Formula	Space group	Functional	Result	experiment
KNaCmF₆	P3̄	HSE	theoretical direct band gap 2.20 eV; theoretical E_g^SOC 2.09 eV	-
Si₂BAs	I4̄2d	GW (G₀W₀@HSE06)	theoretical direct band gap 0.90 eV; Z(VBM) 0.80; quasi-particle pole strength at the conduction band bottom 0.81; theoretical E_g^SOC 0.86 eV; theoretical lowest direct bandgap including spin-orbit interaction 0.86 eV	-
K2AsOF5	I4mm	HSE	theoretical direct band gap 5.58 eV; theoretical E_g^SOC 5.58 eV	-
EuBi₂O₄At	P4/mmm	HSE	theoretical direct band gap 1.51 eV	-
K₃O(NO₂)	I4cm	HSE	theoretical direct band gap 1.39 eV; theoretical E_g^SOC 1.31 eV	-
Li₂ClF	P4/nmm	HSE	theoretical direct band gap 8.07 eV; theoretical E_g^SOC 7.98 eV	-
Sr2MnSbO6	I4/m	HSE	theoretical direct band gap 2.82 eV; theoretical E_g^SOC 2.01 eV	-
C₁₄H₁₂Br₂O₂	C2/c	HSE	theoretical direct band gap 4.87 eV; theoretical E_g^SOC 4.86 eV	-
Tc(HF₂)F₄	P1̄	HSE	theoretical direct band gap 2.51 eV	-
ThICl₃	C2/m	HSE	theoretical direct band gap 4.37 eV; theoretical E_g^SOC 4.01 eV; theoretical lowest direct bandgap including spin-orbit interaction 4.17 eV	-
PbFeBr5	C2/c	HSE	theoretical direct band gap 1.73 eV; theoretical E_g^SOC 1.60 eV	-
cobaltous iodate	P2₁	HSE	theoretical direct band gap 3.69 eV; theoretical E_g^SOC 3.67 eV	band gap 3.7 eV (powder, optical absorption edge)